[HSE06@PBE] Al2 As2 Ga1 P1 in Imm2: computed VBM–CBM gap = 2.1 eV
[HSE06] B2 N1 P1 in R3m, (112̄0) face, film 8.7 angstroms in thickness: computed VBM–CBM gap = 1.1 eV
[r²SCAN] CuPt-ordered GaAs₀.₅Sb₀.₅, (112̄0) face, film 10.6 angstroms in thickness: computed VBM–CBM gap = 0.7 eV; vs experiment: bulk GaAs0.5Sb0.5 (alloy, F-43m): band gap = 0.81 eV
[PBE0@PBE] alpha-cristobalite silicon(IV) oxide, (001) face, film 7.1 angstroms in thickness: computed VBM–CBM gap = 6.2 eV; vs experiment: bulk SiO2 (amorphous): band gap = 8.9 eV (approximate)
[PBEsol] Cu2 Pt1 in P2₁/m, (010) face, film 4.0 angstroms in thickness: computed VBM–CBM gap = 0.0 eV
[HSE06] wurtzite aluminium arsenide in P6₃mc: computed VBM–CBM gap = 2.4 eV; vs experiment: AlAs (F-43m): band gap = 2.16 eV
[HSE06@PBE] lithium iodide in Fm3̄m, (001) face, film 5.9 angstroms in thickness: computed VBM–CBM gap = 5.1 eV; vs experiment: bulk LiI (NaCl structure, Fm-3m): band gap = 6.1 eV
[B3LYP] indium mononitride, (112̄0) face, film 3.6 angstroms in thickness: computed VBM–CBM gap = 2.2 eV; vs experiment: bulk InN (P63mc): band gap = 0.69 eV
[HSE06+D3(BJ)] Bi1 S1 Sb1 Te2 in Cm, (010) face, film 8.4 angstroms in thickness: computed VBM–CBM gap = 1.0 eV
[PBE] MoCrSiGe in P21: computed VBM–CBM gap = 0.0 eV
[PBEsol+D3] rhombohedral BiI3 in R-3, sheet, 1 layer: computed VBM–CBM gap = 2.5 eV; vs experiment: BiI3 (6-layer polytype, R-3): band gap = 2.8 eV (film, 1 layer, scanning tunnelling spectroscopy)
[LDA] ordered GeTe₀.₇₅Se₀.₂₅, 2D slab: computed VBM–CBM gap = 0.7 eV
[r²SCAN] tetragonal SrHfO3 in I4/mcm, (100) surface, 11.4 Å film: computed VBM–CBM gap = 4.5 eV; vs experiment: bulk SrHfO3 (cubic perovskite, Pm-3m): band gap = 6.1 eV
[HSE06@PBE] ordered In₀.₇₅Ga₀.₂₅Se in Cm, 2D slab, 2 ML: computed VBM–CBM gap = 1.6 eV
[HSE06] ordered InAs₀.₇₅Sb₀.₂₅ in P3m1: computed VBM–CBM gap = 0.0 eV
[LDA] Hf2ZrS6 in P-31m, sheet, 4 layers: computed VBM–CBM gap = 0.9 eV
[PBE0@PBE] Na2TaNbS6 in R3: computed VBM–CBM gap = 2.5 eV
[LAK] HfZr2TiSi4 in Pm: computed VBM–CBM gap = 0.0 eV
[PBEsol] Cu3 K1 S2 in C2/m, (100) face, film 13.2 angstroms in thickness: computed VBM–CBM gap = 0.2 eV; vs experiment: bulk Cu3 K1 S2 (C2/m): band gap = 1.46 eV (powder, UV-vis absorption)
[PBE] Al1 As1 Ga1 N1 in P3m1, (112̄0) face, film 9.0 angstroms in thickness: computed VBM–CBM gap = 0.1 eV
[PBE] K2 Sn1 Te3 in Cmce, (001) face, film 4.4 angstroms in thickness: computed VBM–CBM gap = 1.5 eV
[LDA] Cd2 Hg1 S1 Te2 in Imm2 (remark: doubtful: the gap is so narrow that the bands may be crossed or inverted): computed VBM–CBM gap = 0.0 eV
[HSE06@PBE] SnGeSe2 in Cmc21, (110) surface, 4.2 Å film: computed VBM–CBM gap = 1.8 eV
[PBE0@PBE] In2AlPAs2 in Cm: computed VBM–CBM gap = 1.7 eV